Simulation summary

marcasite-type CuSe2 / DFT-r2SCAN (remark: metallic, and in good metals electrons carry most of the heat) / Wiedemann–Franz electronic thermal conductivity at 300 K 28 W m-1 K-1 / bulk modulus divided by modulus of rigidity 2.68 / longitudinal sound velocity 4.17 km/s / transverse acoustic velocity 2.08 km/s / vm 2.34 km/s / TD 258 K / glass limit of κ_lat 0.64 W m-1 K-1 [measured: CuSe2 (Pa-3): Debye temperature 250 K (calorimetric, low-temperature specific heat)]
η-Ti3N2 / DFT-r2SCAN (remark: metallic, and in good metals electrons carry most of the heat) / Wiedemann–Franz electronic thermal conductivity at 300 K 18 W m-1 K-1 / bulk modulus divided by modulus of rigidity 1.62 / longitudinal sound velocity 8.84 km/s / transverse acoustic velocity 5.14 km/s / vm 5.70 km/s / TD 760 K / glass limit of κ_lat 2.1 W m-1 K-1
Ti3ON [R3c, rhombohedral] / DFT-r2SCAN (remark: metallic, and in good metals electrons carry most of the heat) / Wiedemann–Franz electronic thermal conductivity at 300 K 10 W m-1 K-1 / bulk modulus divided by modulus of rigidity 1.83 / longitudinal sound velocity 8.74 km/s / transverse acoustic velocity 4.92 km/s / vm 5.47 km/s / TD 730 K / glass limit of κ_lat 2.1 W m-1 K-1
CaGa [Cmcm] / DFT-r2SCAN (remark: metallic, and in good metals electrons carry most of the heat) / Wiedemann–Franz electronic thermal conductivity at 300 K 17 W m-1 K-1 / bulk modulus divided by modulus of rigidity 1.41 / longitudinal sound velocity 4.61 km/s / transverse acoustic velocity 2.78 km/s / vm 3.07 km/s / TD 310 K / glass limit of κ_lat 0.65 W m-1 K-1